Crystal	Symmetry	System	Functional	Remark	Result	experiment
Al2AsN	P4/mmm	-	vdW-DF-cx	doubtful	density of states within about 0.4 eV of the Fermi level 0.160 states/eV per atom	-
ordered W0.5Mo0.5S2	P-6m2	neutral W_Mo, 24-atom cell	HSE	-	computed widest gap near the Fermi level 1.386 eV; computed gap between filled and empty levels 1.386 eV	undoped W0.5Mo0.5S2 (alloy, P63/mmc): band gap = 1.4 eV (photoluminescence at ambient conditions)
aluminum tantalum oxide AlTaO4	C2/m	(100)-oriented surface, 17.4 Å film	HSE06@PBE	-	computed smallest direct gap 5.851 eV	-
Ga6AsP2Sb3	P31m	-	r²SCAN	-	volume 25 Å³/atom	-
Mn2NF	R-3m	Cl_F, 1 in 7	GGA-PBE	not the ground state	lattice constant a 3.095 Å; lattice constant c 16.45 Å; mean distance from the doped site to its 6 nearest neighbours 2.682 Å; change in volume per atom 6.814 %	-
ordered Hg0.5Zn0.5Se	P3m1	(11-20)-oriented surface, 8.3 Å film	revPBE	-	electron affinity 4.1 eV	-
barium strontium titanium oxide BaSrTiO4	I4mm	(100)-oriented surface, 7.9 Å film	GGA-PBE	-	ionization potential 3.7 eV	-
intermetallic CeAl3	-	film, in (111) orientation,, about 10 Å thick	DFT-LDA	-	computed band gap 0.0 eV	-
Sn2CGe	R3m	(11-20) surface, 5.8 Å film	GGA-PBE	-	electron affinity 4.1 eV	-
SbTaS2Se2	P-6m2	I_S, 25% I	DFT-LDA	-	density of states within about 0.4 eV of the Fermi level 0.562 states/eV per atom	-
HfZr2Si3N8	P1	-	GGA-PBEsol	-	hole mass (harmonic mean over directions) 1.502 m_e; energy of mixing from Zr3Si3N8 and Hf3Si3N8 in the R3 structure 0.358 meV/atom	-
ordered Sn0.5Si0.5O2	C222_1	(110)-oriented surface, 10.5 Å film	GGA-PBE	-	surface energy 0.5 J/m2	-
zirconium tin selenide ZrSnSe4	P2/m	freestanding sheet, 1 layer	PBE+D3(BJ)	-	mean distance to the nearest neighbour 2.702 Å; height between the outermost atoms 3.225 Å; lattice constant a 3.742 Å; lattice constant b 6.700 Å	-
TiGe2O6	C2	(001) surface, 11.7 Å film	LDA+U	-	electron affinity 4.6 eV	-
potassium thallium iodide KTlI2	P4/mmm	(110)-oriented surface, 9.2 Å film	PET-OMat-S (machine-learned potential)	-	surface energy 0.1 J/m2	-
FeCl2	R-3m	sheet, 1 layer	GGA-PBEsol	-	magnetic moment 1.3 μB/atom	-
intermetallic PdSn4	Ccce	(001)-oriented surface, 6.4 Å film	vdW-DF-cx	-	work function 4.1 eV	-
ordered W0.2Mo0.8	Fmmm	(010)-oriented surface, 4.4 Å film	MACE-MPA-0 (machine-learned potential)	-	surface energy 2.6 J/m2	-
Mg3NF3	Pm-3m	neutral N_i, 28-atom cell	GGA-PBEsol	-	net spin moment of the cell 1 μB; largest spin moment on one atom 0.214 μB	-
ordered InP0.5Sb0.5	P3m1	-	GGA-PBE	doubtful	shear modulus (Hill average) 22.44 GPa; Young's modulus (Hill average) 57.61 GPa; elastic constant C11 75.26 GPa; elastic constant C12 32.34 GPa; elastic constant C13 22.74 GPa; elastic constant C33 93.40 GPa	-
Ag	-	film, in (111) orientation,, about 10 Å thick, with Sn for the outermost Ag	GGA-PBE	-	mean distance to the nearest neighbour 2.934 Å; height between the outermost atoms 7.620 Å; distance from a replaced site to the nearest atom of the rest of the film 3.107 Å	-
VW3Ge2Si6	C2/m	-	GGA-PBEsol	-	volume 14 Å³/atom	-
orthorhombic GeSe	-	freestanding sheet, 4 layers	DFT-LDA	-	electron affinity 4.0 eV	GeSe (Pnma): electron affinity = 4.27 eV (ionisation energy less the band gap)
ilmenite-type LiNbO3	R-3	(10-11) surface, 13.0 Å film	r2SCAN+D3(BJ)	-	electron affinity 3.6 eV	LiNbO3 (R3c): electron affinity = 1.5 eV